MoReTe4 (space group #187), under an applied pressure of 3 GPa by PBE+D3(BJ) → cell parameter a 3.436 Å, unit-cell edge length c 13.18 Å, density 9.771 g/cm^3, average nearest-neighbour interatomic distance 2.688 Å
CN4Ti5 (space group #12), -2% (001) biaxial strain by PBEsol → cell parameter a 9.711 Å, lattice constant b 2.926 Å, unit-cell edge length c 7.362 Å, density 5.583 g/cm^3, average nearest-neighbour interatomic distance 2.075 Å, distance from titanium to the closest atom in its first coordination shell 2.073 Å
N3Ti2Zr (space group #139), +2% (001) biaxial strain by PBEsol → cell parameter a 3.140 Å, unit-cell edge length c 12.90 Å, density 5.981 g/cm^3, average nearest-neighbour interatomic distance 2.087 Å, distance from zirconium to the closest atom in its first coordination shell 2.201 Å, maximum distance from Zr to its first-shell neighbors 2.220 Å
CdHgZn2S4 (space group P3m1), at 8 GPa by PBE → cell parameter a 3.846 Å, unit-cell edge length c 13.02 Å, density 5.694 g/cm^3, average nearest-neighbour interatomic distance 2.348 Å, distance from zinc to the closest atom in its first coordination shell 2.271 Å, maximum distance from Zn to its first-shell neighbors 2.327 Å
Co2Pt3PdSi3 (space group Amm2), +2.25% uniaxial strain along [100] by PBEsol → cell parameter a 3.560 Å, density 12.23 g/cm^3, average nearest-neighbour interatomic distance 2.369 Å
CdMgO8Zn6 (space group #8), +1% (001) biaxial strain by PBEsol → cell parameter a 10.64 Å, lattice constant b 6.620 Å, unit-cell edge length c 7.724 Å, density 5.512 g/cm^3, average nearest-neighbour interatomic distance 1.982 Å, distance from cadmium to the closest atom in its first coordination shell 2.146 Å
Cr2TeO6 (space group P42/mnm), +1.5% biaxial strain in the (001) plane by PBE (remark: not the ground state) → cell parameter a 4.664 Å, unit-cell edge length c 9.075 Å, density 5.511 g/cm^3, average nearest-neighbour interatomic distance 1.973 Å, distance from tellurium to the closest atom in its first coordination shell 1.967 Å, maximum distance from Te to its first-shell neighbors 2.002 Å; vs experiment: unstrained Cr2TeO6 (P42/mnm): a = 4.546, c = 9.014 Å (diffraction)
Sc3BPb (space group Pm-3m) by PBEsol → cell parameter a 4.626 Å, density 5.920 g/cm^3, average nearest-neighbour interatomic distance 2.504 Å; vs experiment: a = 4.622 Å (diffraction)